r2SCAN meta-GGA run on PtIrGd (Imma, No. 74) finished: E_form = -0.96 eV per atom
r2SCAN meta-GGA run on MoPr₂C₂ (P4₂/mnm, No. 136) finished: E_form = -0.25 eV per atom
r2SCAN meta-GGA run on Na2GdO2(O2) (Pmmm) finished: E_form = -1.86 eV per atom
HSE06 hybrid DFT run on Al₂SeS₂ (C2/m, No. 12) finished: E_form = -1.06 eV per atom
r2SCAN+rVV10 run on AlCu₂BS₄ (Pmn2₁, No. 31) finished: E_form = -0.69 eV per atom
r2SCAN meta-GGA run on Au₂BaP₄ (Fddd, No. 70) finished: E_form = -0.56 eV per atom
DFT (PBE) run on hexagonal BiPO4 (P3121) finished: E_form = -1.92 eV per atom [observed: BiPO4 (monoclinic, P21/c): formation enthalpy = -1173 kJ/mol]
r2SCAN meta-GGA run on BeLi₉Ge₂ (P6/mmm, No. 191) finished: E_form = -0.21 eV per atom
DFT (PBE) run on ThRhAs (P63mc) finished: E_form = -1.18 eV per atom
r2SCAN+U run on Mn₂Y₃As₂F₇ (P4mm, No. 99) finished: E_form = -3.05 eV per atom
r2SCAN meta-GGA run on Tc3Rh (Pmm2) finished: E_form = -0.12 eV per atom
r2SCAN+rVV10 run on Cd₃RhNa (P-3m1, No. 164) finished: E_form = -0.06 eV per atom
DFT (PBE) run on gamma-CsPbI3 (Pnma) finished: E_form = -1.04 eV per atom [observed: formation enthalpy = -538.9 kJ/mol (solution calorimetry in DMSO)]
r2SCAN meta-GGA run on Ti3N4 (C2/m) finished: E_form = -1.64 eV per atom
r2SCAN meta-GGA run on Rh₉Mn₄Nd₃B₂ (P6/mmm, No. 191) finished: E_form = -0.61 eV per atom
r2SCAN meta-GGA run on ReNbGdB₆ (Pmma, No. 51) finished: E_form = -0.67 eV per atom